formula	space group	system	method	remark	result	expt.
NaAgC2	P4/mmm	neutral Ag-on-Na antisite, 32-atom cell	RS-DDH	-	calculated width of the largest electronic gap close to EF 2.347 eV; calculated occupied-unoccupied gap 2.347 eV	-
Al5PdY	P4/mmm, no. 123	neutral point defect N_i, simulation box of 28 atoms	r²SCAN	-	max. displacement of host atoms 0.525 Å	-
γ-titanium aluminide	-	point defect As_Al, x_As = 6.25%	HSE12	-	near-Fermi-level density of states (DOS, window half-width ≈ 0.4 eV) 0.467 states/eV per atom	-
MgSi2O5	Cmcm	(001) surface, 9.6 Å film	SevenNet-l3i5+D3(BJ) (machine-learned potential)	-	E_surf 1.1 J/m^2	-
Te4Ti5	I4/m, no. 87	neutral point defect V_Ti (12-fold site), 27-atom supercell, Ti-rich conditions	DFT-LDA	doubtful: it includes the strain energy of another functional's geometry	defect formation energy 2.0 eV	-
CoFeGaNb	F-43m, no. 216	-	WC	-	net magnetization 0.3 Bohr magnetons per atom	-
skippenite (Bi2Se2Te)	R-3m	-	optB86b-vdW	-	calculated width of the largest electronic gap close to EF 0.675 eV; calculated occupied-unoccupied gap 0.675 eV	Bi2Se2Te (alloy, R-3m): band gap = 0.25 eV (ARPES at 10-80 K)
ordered Cd0.25Zn0.75Te	Cm, no. 8	(010)-oriented surface, film 8.7 angstroms in thickness	GGA-PBEsol	-	E_vac − E_VBM 5.2 eV	-
Hf4S8Se2V	Cm, no. 8	two-dimensional structure, layer count 1	HISS	-	highest spin moment of any atom 1.121 μB	-
As2CrSc	R-3m, no. 166	(11-20)-oriented surface, film 5.6 angstroms in thickness	r²SCAN	-	near-Fermi-level density of states (DOS, window half-width ≈ 0.2 eV) 0.600 states/eV per atom; electron spin polarization in an energy window around EF 75.83 %; highest spin moment of any atom 3.659 μB	-
F2MnSr2Te2	P-4m2, no. 115	point defect Cu_Mn, 1 out of 4	r2SCAN+rVV10	doubtful: it includes the strain energy of another functional's geometry	energy of substitution 1.5 eV	-
zirconium monosulfide	P4/nmm, no. 129	-	TPSS	-	near-Fermi-level density of states (DOS, window half-width ≈ 0.4 eV) 0.585 states/eV per atom	-
MoNb3W4	P4mm, no. 99	(110)-oriented surface, film 4.5 angstroms in thickness	HSE	-	work function 4.5 eV	-
CrAs2	Pnn2	neutral Cu interstitial, 36-atom cell	HSE	doubtful	total spin moment per cell 0.500 μB; highest spin moment of any atom 2.866 μB	-
S2Se6Sn3Ti	Cm, no. 8	two-dimensional structure, layer count 1	HSE06+D3	-	calculated band-gap energy 0.8 eV	-
Ti6AuAs2	P-62m	(10-10) surface, 18.2 Å film	HSE	-	work function 4.1 eV	-
copper aluminum telluride	-	neutral point defect V_Cu in a sheet, simulation box of 36 atoms	GGA-PBEsol	doubtful	total spin moment per cell 0.984 μB	-
Cd5ZnSe3Te3	P3m1	neutral Se-on-Te antisite (site 1 of 3), 36-atom cell, from the pure elements	GGA-PBEsol	-	defect formation energy -0.5 eV	-
Au2Ca2GaMg3	Cm, no. 8	neutral point defect V_Mg (next to 3 Au, 5 Ca and 4 Mg), 48-atom supercell, referenced to the pure elements	HSE	doubtful: it includes the strain energy of another functional's geometry	defect formation energy 1.3 eV	-
Br2HK	I4/mcm, no. 140	(100)-oriented surface, film 10.9 angstroms in thickness	SCAN	-	E_vac − E_VBM 7.0 eV	-
Al2Cu3Pt2	R3m, no. 160	(11-20)-oriented surface, film 6.9 angstroms in thickness	BEEF-vdW	-	work function 4.8 eV	-
P2S6V	R3, no. 146	two-dimensional structure, layer count 1	DFT-LDA	-	highest spin moment of any atom 1.097 μB	-
Br4InK3	I4/mmm, no. 139	neutral point defect V_In, simulation box of 32 atoms	BEEF-vdW	doubtful: the moment doesn't fit the electron count, so bands are partly filled on this k-mesh	total spin moment per cell 0.619 μB; highest spin moment of any atom 0.209 μB	-
In4Ir3Rh	I4/mmm, no. 139	-	r²SCAN	-	near-Fermi-level density of states (DOS, window half-width ≈ 0.4 eV) 0.452 states/eV per atom	-